DFT results

ZrCrSi2 (Immm)
functional: DFT (PBE)
maximum local spin moment: 0.000 μB

EuIr4P4 (P42/nmc)
functional: PBE+U
maximum local spin moment: 6.670 μB

VSeTe, ultrathin sheet, on the lattice of MoSeTe
functional: HSEsol
maximum local spin moment: 1.310 μB

Ba2CuCrF8 (Fmmm), -0.75% biaxial strain in the (100) plane
functional: DFT (PBE)
maximum local spin moment: 3.461 μB
ΔE vs. the undeformed cell: 0.778 meV atom⁻¹
average in-plane stress (σxx + σyy)/2 (tensile > 0): -0.706 GPa

LaTiAl2O6 (I-42m), at 1.5 GPa
functional: HSE06+D3(BJ)
maximum local spin moment: 0.749 μB

TaW2ReSe8 (Pmm2)
functional: PBE+D3(BJ)
remark: doubtful
maximum local spin moment: 0.210 μB

Rb2CoNiF6 (P4/mmm)
functional: PBE+U
maximum local spin moment: 2.810 μB

CuInF4 (Cmmm)
functional: DFT (PBEsol)
maximum local spin moment: 0.149 μB

V8Mn2O15F5 (Amm2)
functional: DFT (r2SCAN)
maximum local spin moment: 4.100 μB

Suzuki phase Na6MnCl8, +3% uniaxial strain along [110]
functional: r2SCAN+rVV10
maximum local spin moment: 4.441 μB

KV2F7 (Cmmm)
functional: DFT (r2SCAN)
maximum local spin moment: 1.870 μB

rhombohedral BiFeO3 (R3c), at 5 GPa
functional: DFT (r2SCAN)
maximum local spin moment: 3.954 μB
experimental value: BiFeO3 (rhombohedrally distorted perovskite, R3c) at ambient pressure: ordered moment = 4.11 μB (single crystal, for Fe)